Calculated properties

According to r2SCAN+rVV10, C11H14Cl2O (P21) has a B/G of 2.86, a longitudinal wave speed cL of 3.37 km/s, a transverse sound velocity of 1.64 km/s, a mean sound speed of 1.85 km/s, a Debye temp. of 260 K and a κph,min of 0.83 W/m·K.

According to DFT (r2SCAN), NbPtZn (Immm) (remark: metallic, and in good metals electrons carry most of the heat) has a B/G of 2.50, a longitudinal wave speed cL of 4.92 km/s, a transverse sound velocity of 2.51 km/s, a mean sound speed of 2.82 km/s, a Debye temp. of 338 K and a κph,min of 0.90 W/m·K.

According to DFT (r2SCAN), chalcopyrite copper iron disulfide has a B/G of 3.10, a longitudinal wave speed cL of 5.31 km/s, a transverse sound velocity of 2.52 km/s, a mean sound speed of 2.84 km/s, a Debye temp. of 322 K and a κph,min of 0.84 W/m·K. As measured, it has a longitudinal speed of sound of 4.72 km/s (tetragonal chalcopyrite, ceramic, 300 K, ultrasonic 5 MHz transducer), a transverse speed of sound of 2.536 km/s (tetragonal chalcopyrite, ceramic, 300 K, ultrasonic 5 MHz transducer), a mean speed of sound of 2.831 km/s (polycrystal, 97% dense, ultrasonic) and a Debye temperature of 294 K (chalcopyrite).

At the DFT (r2SCAN) level, HfRhAl (P-62m) (remark: metallic, and in good metals electrons carry most of the heat) shows a B/G of 3.19, a longitudinal wave speed cL of 4.83 km/s, a transverse sound velocity of 2.27 km/s, a mean sound speed of 2.56 km/s, a Debye temp. of 297 K and a κph,min of 0.80 W/m·K.

According to DFT (r2SCAN), Sr3In2(PO4)4 (P21/c) has a B/G of 1.24, a longitudinal wave speed cL of 4.68 km/s, a transverse sound velocity of 2.92 km/s, a mean sound speed of 3.22 km/s, a Debye temp. of 402 K and a κph,min of 1.0 W/m·K.

At the DFT (r2SCAN) level, HfNi9Zn2 (P4/mmm) (remark: metallic, and in good metals electrons carry most of the heat) shows a B/G of 2.31, a longitudinal wave speed cL of 5.53 km/s, a transverse sound velocity of 2.90 km/s, a mean sound speed of 3.24 km/s, a Debye temp. of 427 K and a κph,min of 1.2 W/m·K.

According to DFT (r2SCAN), sodium zinc orthophosphate (NaZnPO4) (P21/c) has a B/G of 2.46, a longitudinal wave speed cL of 5.03 km/s, a transverse sound velocity of 2.58 km/s, a mean sound speed of 2.90 km/s, a Debye temp. of 361 K and a κph,min of 0.99 W/m·K.

According to DFT (r2SCAN), SrAgAuZn (R3m) (remark: metallic, and in good metals electrons carry most of the heat) has a B/G of 2.40, a longitudinal wave speed cL of 3.21 km/s, a transverse sound velocity of 1.66 km/s, a mean sound speed of 1.86 km/s, a Debye temp. of 193 K and a κph,min of 0.44 W/m·K.

At the DFT (r2SCAN) level, BaSrPd4 (F-43m) (remark: metallic, and in good metals electrons carry most of the heat) shows a B/G of 2.84, a longitudinal wave speed cL of 3.81 km/s, a transverse sound velocity of 1.86 km/s, a mean sound speed of 2.09 km/s, a Debye temp. of 226 K and a κph,min of 0.55 W/m·K.

According to DFT (r2SCAN), LaPdAl2 (Cmcm) (remark: metallic, and in good metals electrons carry most of the heat) has a B/G of 2.89, a longitudinal wave speed cL of 4.72 km/s, a transverse sound velocity of 2.30 km/s, a mean sound speed of 2.58 km/s, a Debye temp. of 275 K and a κph,min of 0.66 W/m·K.

According to DFT (r2SCAN), Ca5NbN5 (Cm) has a B/G of 2.20, a longitudinal wave speed cL of 6.66 km/s, a transverse sound velocity of 3.54 km/s, a mean sound speed of 3.96 km/s, a Debye temp. of 465 K and a κph,min of 1.2 W/m·K.

According to r2SCAN+U, Ni5ZrO4(BO3)2 (Pmc21) has a B/G of 2.40, a longitudinal wave speed cL of 7.05 km/s, a transverse sound velocity of 3.65 km/s, a mean sound speed of 4.08 km/s, a Debye temp. of 566 K and a κph,min of 1.7 W/m·K.

According to DFT (r2SCAN), TaNb6Ru (I4/mmm) (remark: metallic, and in good metals electrons carry most of the heat) has a B/G of 3.34, a longitudinal wave speed cL of 5.22 km/s, a transverse sound velocity of 2.41 km/s, a mean sound speed of 2.72 km/s, a Debye temp. of 313 K and a κph,min of 0.84 W/m·K.

According to r2SCAN+U, CuNiAuO4 (Imma) (remark: metallic, and in good metals electrons carry most of the heat) has a B/G of 3.58, a longitudinal wave speed cL of 5.23 km/s, a transverse sound velocity of 2.36 km/s, a mean sound speed of 2.66 km/s, a Debye temp. of 355 K and a κph,min of 1.1 W/m·K.

According to DFT (r2SCAN), Y2IrAgC (P4/mmm) (remark: metallic, and in good metals electrons carry most of the heat) has a B/G of 1.96, a longitudinal wave speed cL of 4.96 km/s, a transverse sound velocity of 2.74 km/s, a mean sound speed of 3.05 km/s, a Debye temp. of 338 K and a κph,min of 0.81 W/m·K.

According to r2SCAN+U, 21R-Ba7Ca2Mn5O20 has a B/G of 1.99, a longitudinal wave speed cL of 5.43 km/s, a transverse sound velocity of 2.98 km/s, a mean sound speed of 3.32 km/s, a Debye temp. of 402 K and a κph,min of 1.1 W/m·K.